{"formula": "SrCa2Au3", "sg": "P4/mmm", "case": "(101) facet, 13.8 Å slab", "xc": "DFT-HSE06", "remark": "doubtful: it includes the strain energy of another functional's geometry", "surface energy [J m⁻²]": 0.74}
{"formula": "AuPd2InSn2", "sg": "P-3m1", "case": "(10-10) surface, 15.9 Å film", "xc": "DFT-PBEsol", "electronic density of states near the Fermi level (within about 0.2 eV) [states/eV per atom]": 0.463}
{"formula": "Sb2SSe2", "sg": "R-3m", "xc": "TASK", "hole effective mass m_h* harmonically averaged over directions [m_0]": 0.254}
{"formula": "Ni5CuAl4", "sg": "P4/mmm", "xc": "SOGGA", "calculated band-gap energy [eV]": 0.00}
{"formula": "Mo2S2SeTe", "sg": "Cm", "case": "isolated sheet, number of layers: 1", "xc": "r2SCAN+D3(BJ)", "calculated minimum direct band gap [eV]": 1.488}
{"formula": "La3BiSe2", "sg": "P-3m1", "xc": "DFT-r2SCAN", "electronic density of states near the Fermi level (within about 0.2 eV) [states/eV per atom]": 0.482}
{"formula": "ScNi2P2", "sg": "I4/mmm", "xc": "PBEsol+DMFT", "max. long-lived d moment (PM state) [μ_B]": 0.034, "largest instantaneous d-shell magnetic moment [μ_B]": 0.953}
{"formula": "MnAu2", "sg": "Pnma", "case": "neutral He interstitial, 24-atom cell", "xc": "DFT-r2SCAN", "electronic density of states near the Fermi level (within about 0.4 eV) [states/eV per atom]": 0.360, "total spin magnetic moment of the cell [μ_B]": 0.025, "maximum local spin moment [μ_B]": 4.357}
{"formula": "Mg2TiIn3S8", "sg": "R-3m", "case": "V_S⁰ center (next to 3 In and 1 Mg), 28 atoms per supercell, pure elements as reference", "xc": "r2SCAN+rVV10", "defect formation enthalpy ΔH_f [eV]": 3.16}
{"formula": "high quartz (SiO2)", "xc": "DFT-HSE06", "V/N [Å^3/atom]": 13.7, "experiment": "volume = 13.23 Å³/atom (diffraction)"}
{"formula": "V3W3Cr2", "sg": "Immm", "case": "(010) surface, 6.4 Å film", "xc": "DFT-HSE06", "remark": "doubtful: it includes the strain energy of another functional's geometry", "surface energy [J m⁻²]": 3.56}
{"formula": "Tl2PdCl3Br", "sg": "Amm2", "case": "Te_Br center, substitution level 1/4", "xc": "DFT-r2SCAN", "a-axis length [Å]": 4.167, "length of lattice vector b [Å]": 10.65, "lattice constant c [Å]": 10.10, "mean dopant–nearest-neighbour distance [Å]": 2.530, "relative change in mean atomic volume [%]": 0.645}